Simulation summary

[PBEsol] double perovskite La2LiNbO6 (remark: doubtful): harmonic mean of the directional hole effective masses = 2.369 mₑ
[PBEsol] In6WO12 (R-3), +2.4% biaxial strain in the (10-10) plane (remark: doubtful): harmonic mean of the directional hole effective masses = 4.437 mₑ
[TASK] trigonal Br6Li2Ti (P-31m), fixed Li2HfBr6 cell: harmonic mean of the directional hole effective masses = 1.297 mₑ
[mBJ] orthorhombic GaTe2Tl (Ama2): harmonic mean of the directional hole effective masses = 0.937 mₑ [expt.: GaTe2Tl (I4/mcm): hole mass 0.73 m_e (Hall effect analysis)]
[PBEsol] wurtzite OZn (P63mc): harmonic mean of the directional hole effective masses = 0.401 mₑ [expt.: hole mass 0.59 m_e (overall value)]
[r2SCAN] Hf2Zr2S7Se (P3m1): harmonic mean of the directional hole effective masses = 0.329 mₑ
[vdW-DF-cx] PoSbBr (P3m1) (remark: doubtful: the gap is so narrow that the bands may be inverted): harmonic mean of the directional hole effective masses = 0.103 mₑ
[GLLB-SC] orthorhombic SSeSn2 (Pmc21): harmonic mean of the directional hole effective masses = 0.521 mₑ
[r2SCAN+D3(BJ)] orthorhombic F3PS (Pnma) (remark: doubtful): harmonic mean of the directional hole effective masses = 1.599 mₑ
[r2SCAN+rVV10] HgMnF6 (C2/m) (remark: doubtful): harmonic mean of the directional hole effective masses = 3.695 mₑ
[HSE06] TiO2 (P6222) (remark: doubtful): harmonic mean of the directional hole effective masses = 1.649 mₑ [expt.: TiO2 (anatase, I41/amd): hole mass 0.8 m_e]
[r2SCAN+D3(BJ)] tetragonal Br2Xe (I4/mmm) (remark: doubtful): harmonic mean of the directional hole effective masses = 3.462 mₑ